Calculated properties

Within r2SCAN, the B32 LiAl(110) surface (6.7-Å-thick slab) is found to have a near-Fermi-level density of states (DOS, window half-width ≈ 0.2 eV) of 0.239 states/eV per atom.

Within r2SCAN, fcc Co is found to have a near-Fermi-level density of states (DOS, window half-width ≈ 0.2 eV) of 0.695 states/eV per atom, an avg. Fermi velocity vF of 5.239 10⁵ m/s, a spin polarisation in the vicinity of the Fermi level of -64.65 % and a maximum local spin moment of 1.916 Bohr magnetons. Experimentally, Co (cubic close-packed (fcc), nanocrystalline, Fm-3m) has an ordered moment of 1.8 μB (film, 21.6 nm, for Co, 300 K, SQUID magnetometry).